Calculated properties

At the LAK level, B2 PdIn shows a density of states within about 0.2 eV of the Fermi level of 0.326 states/eV per atom and a mean Fermi velocity of 10.87 10⁵ m/s.
At the SCAN level, Mg7Sn (space group #225) (+3% biaxial strain in the (001) plane) shows a calculated band gap of 0.0 eV.
According to CHGNet 0.3.0 (machine-learned potential), Cu2Ga4S6IBr (space group #1) has a volume of 23 Å³/atom.
According to DFT-PBEsol, GeSi4 (space group #141) has an elastic Debye temperature of 537.7 K.
According to PET-MAD-S 1.6 (machine-learned potential), BeZnSi2P4 (space group #42) has a volume of 18 Å³/atom.
At the DFT-r2SCAN level, V6MoFe (space group #200) shows an energy of formation of 0.0 eV/atom.
According to DFT-PBEsol, NbMoWPt2Si6 (space group #1) (P1 order with 100% unlike pairs) has a volume of 14 Å³/atom.
At the AM05 level, Ga2B2As3Sb (space group #156) shows an energy of formation of 0.2 eV/atom.
At the DFT-PBEsol level, Na3PuO4 (space group Fmmm) (+3.6% biaxial strain in the (001) plane) shows a lowest optical phonon at the zone centre (negative if imaginary) of 31.54 cm⁻¹.
At the PET-MAD-S 1.6 (machine-learned potential) level, Ag2Pt2Ga (space group #71) shows a bulk modulus of 117 GPa.
At the HISS level, Fe2ZnGa (space group #139) shows a net moment of 0.0 μB/atom.
According to DFT (LDA), Ba2Ag3Se2Te2 (space group #139) has a density of states within about 0.2 eV of the Fermi level of 0.142 states/eV per atom.
According to DFT-PBEsol, stibivanite-2M (Sb2VO5) (spins alternating (001) planes) has a calculated band gap of 0.6 eV.
At the DFT-PBEsol level, beta-PbO2 (space group P42/mnm) shows an energy of formation of -0.8 eV/atom. Experimentally, PbO2 (P42/mnm) has a formation enthalpy of -274.5 kJ/mol (PbO2-I, powder, 298 K, reaction calorimetry).
According to PBEsol+DMFT, CoPdAs (space group #129) (on the lattice of CoCuAs) has a largest lasting moment of a d shell in the paramagnet of 0.072 μB, a largest instantaneous moment of a d shell of 1.369 μB and a mass enhancement of the quasiparticles of 1.229.
According to DFT-HSE06, Mg2ZnSe2Te (space group #119) (+1.12% shear strain between [100] and [001]) has a calculated smallest direct gap of 2.594 eV, an energy relative to the unstrained cell of 0.238 meV/atom and a shear stress of 0.253 GPa.
According to DFT-PBEsol, Li2MnCl4 (space group #82) (remark: doubtful) has a mean electron mass of 6.79 m_e.
According to DFT-PBEsol, Au3Al (space group #71) has a reflectance at 589 nm of 68.63 %, a refractive index at 589 nm of 2.063, an extinction coefficient at 589 nm of 4.114 and an extinction coefficient at 193 nm of 1.728.
At the BLYP level, YBiC3N6 (space group #8) shows an energy of formation of -0.3 eV/atom.
At the DFT-HSE06 level, chalcopyrite zinc silicon phosphide (space group #122) shows a volume of 19 Å³/atom.
According to DFT-r2SCAN, NiNa2Mn2O6 (space group #146) (on the lattice of NiAg2Mn2O6) has a net moment of 0.2 μB/atom.
According to DFT-PBEsol, Zr3Pt4Sb4 (space group #121) has an elastic Debye temperature of 264.7 K.
At the r2SCAN+D3(BJ) level, MoW3S7Te (space group P3m1) shows a volume of 19 Å³/atom.
According to PBEsol0, HgZn5Se2Te4 (space group #156) has a calculated band gap of 1.3 eV.